Simulation summary

- tetragonal Zn₃Pd₂Nb (#99): GGA-PBEsol atomic volume 14.4 Å³/atom
- TaTi2W3 (Amm2): HSE06 atomic volume 16.3 Å³/atom
- rhombohedral HfBaTe₃ (#167): GGA-PBEsol atomic volume 33.7 Å³/atom
- cubic CdFeCs₂C₆N₆ (#225), 2 GPa: HSE06 atomic volume 18.9 Å³/atom
- orthorhombic Nb₂W₃Ta (#35): GGA-PBEsol atomic volume 16.5 Å³/atom
- orthorhombic Cu₃PtRh₂ (#38): GGA-PBEsol atomic volume 12.8 Å³/atom
- Rb2CsRhF6 (Fm-3m): MS1 atomic volume 21.4 Å³/atom
- monoclinic ordered Cd₀.₄Hg₀.₄Zn₀.₂Se (#8), under biaxial strain of +1.5% in the (001) plane: LDA atomic volume 26.9 Å³/atom
- rhombohedral CsClF₆ (#166), under uniaxial strain of -2% in the [112̄0] direction: SCAN+rVV10 atomic volume 16.5 Å³/atom
- monoclinic ordered La₃Tl₂Al₀.₅Ga₀.₅ (#12): GGA-PBEsol (remark: doubtful: it relaxed to a cell whose proportions differ from the given one's by over 8%) atomic volume 28.8 Å³/atom
- tetragonal SnCu₂Au₂Sb (#107), under biaxial strain of -2% in the (001) plane: MACE-MPA-0 (machine-learned potential) atomic volume 18.8 Å³/atom
- orthorhombic NbHf₃N₄ (#47): BLYP atomic volume 12.0 Å³/atom
- cubic AlIrHfSr (#216): HSE03 atomic volume 19.0 Å³/atom
- cubic MnZr₃O (#221), under uniaxial strain of -3% in the [110] direction: HSE06 atomic volume 17.4 Å³/atom
- NiAs-type MgTe (#194), under biaxial strain of +0.5% in the (0001) plane: AM05 atomic volume 26.1 Å³/atom [lab value: unstrained MgTe (P63mc): volume = 33.00 Å³/atom (diffraction)]
- tetragonal InCu₂Rh (#123), under uniaxial strain of -1.2% in the [001] direction: r²SCAN atomic volume 14.1 Å³/atom